{"compound": "Pb2ZrTiO6", "space_group": "P4/mmm", "method": "DFT-r2SCAN", "remark": "doubtful", "electron effective mass m* [m_0]": 0.82}
{"compound": "trigonal AuCu5Sn6", "space_group": "P-3m1", "method": "rSCAN", "calculated bandgap energy [eV]": 0.00}
{"compound": "L12 CdPt3", "method": "r2SCAN+rVV10", "V/N [Å^3/atom]": 16.0}
{"compound": "tetragonal CoZn3", "space_group": "P4_2/mnm", "method": "DFT-PBEsol", "DOS near EF (about ±0.4 eV) [states/eV per atom]": 0.399, "spin polarisation in the vicinity of the Fermi level [%]": 3.23, "largest local spin magnetic moment μ_spin [Bohr magnetons]": 0.126}
{"compound": "TaNb2N3", "space_group": "Cmcm", "system": "Cmcm order with 56% unlike pairs", "method": "DFT-PBE", "formation energy per atom [eV per atom]": -1.12}
{"compound": "orthorhombic Mg6SeTe5", "space_group": "Cmmm", "method": "PET-MAD-S 1.6 (machine-learned potential)", "formation energy per atom [eV per atom]": -1.06}
{"compound": "trigonal Hf3S5Se", "space_group": "P3m1", "method": "PBE+D3(BJ)", "electron effective mass m* [m_0]": 0.54}
{"compound": "PbSe", "space_group": "P63/mmc", "method": "LAK", "calculated Eg^dir [eV]": 0.508, "experimental value": "PbSe (rocksalt, Fm-3m): smallest direct gap = 0.29 eV (300 K, direct)"}
{"compound": "α-NaMnO2", "space_group": "C2/m", "method": "DFT-PBE", "remark": "not the ground state", "average Mn-site bond length (4 nearest neighbors) [Å]": 1.935}
{"compound": "orthorhombic KNbO3", "system": "Amm2 starting geometry", "method": "GW (G0W0 from PBE)", "calculated bandgap energy [eV]": 3.57}
{"compound": "triclinic CsTlAs2F12", "space_group": "P-1", "system": "-3.6% equibiaxial strain in (001)", "method": "DFT-PBE", "length of lattice vector a [Å]": 5.071, "unit cell dimension b [Å]": 5.078, "c-axis length [Å]": 10.87, "ρ [g/cm3]": 4.333, "average nearest-neighbor distance [Å]": 1.936, "shortest Tl–neighbor distance in the first coordination shell [Å]": 3.019}
{"compound": "orthorhombic CoCu3", "space_group": "Cmmm", "system": "uniaxial [100] strain of +2%", "method": "BLYP", "net magnetic moment μ [μB/atom]": 0.33}
{"compound": "tungstenite (WS2)", "space_group": "P6_3/mmc", "method": "rev-vdW-DF2", "length of lattice vector a [Å]": 3.170, "c-axis length [Å]": 12.40, "ρ [g/cm3]": 7.633, "average nearest-neighbor distance [Å]": 2.416, "experimental value": "a = 3.154 Å (2H), density = 7.5 g/cm³ (C7)"}
{"compound": "Nb3CN2", "space_group": "C2/m", "system": "+2.4% uniaxial strain along [001]", "method": "DFT-r2SCAN", "first-shell C bond distance (max.) [Å]": 2.207, "average Poisson strain [%]": -0.710}
{"compound": "tetragonal Zr2PdNi", "space_group": "P4/mmm", "method": "DFT-r2SCAN", "DOS near EF (about ±0.2 eV) [states/eV per atom]": 1.107, "average vF [10⁵ m/s]": 3.693}
{"compound": "Sr3Mg2Gd2Sb6", "space_group": "Pbam", "method": "PBE+U", "length of lattice vector a [Å]": 12.34, "unit cell dimension b [Å]": 14.91, "c-axis length [Å]": 4.566}
{"compound": "alpha-Zr", "space_group": "P6_3/mmc", "method": "EAM (force field)", "V/N [Å^3/atom]": 23.4, "experimental value": "volume = 23.28 Å³/atom (diffraction)"}
{"compound": "HfZrC2", "space_group": "R-3m", "method": "MACE-MPA-0 (machine-learned potential)", "V/N [Å^3/atom]": 12.9}
{"compound": "TiF3", "system": "sheet, +2% biaxial strain in its plane", "method": "DFT-r2SCAN", "ionisation energy [eV]": 5.33}
{"compound": "KCaCO3F", "space_group": "P-6m2", "system": "-1% biaxial strain in the (0001) plane", "method": "revTPSS", "electron effective mass m* [m_0]": 0.61}
{"compound": "SrB2CrO6", "space_group": "P-1", "method": "PBE+U", "V/N [Å^3/atom]": 11.4}
{"compound": "Al3N2As", "space_group": "P3m1", "method": "DFT-r2SCAN", "DOS near EF (about ±0.2 eV) [states/eV per atom]": 0.160}
{"compound": "rhombohedral AuIn2", "space_group": "R3m", "method": "DFT-PBE", "DOS near EF (about ±0.2 eV) [states/eV per atom]": 0.441, "average vF [10⁵ m/s]": 10.61}
{"compound": "orthorhombic WMoSe4", "space_group": "Pmmn", "system": "uniaxial [001] strain of -3%", "method": "PBE0", "calculated bandgap energy [eV]": 2.01, "experimental value": "Mo0.5W0.5Se2 (monolayer, P63/mmc): optical gap = 1.63 eV (monolayer, 12 K, photoluminescence)"}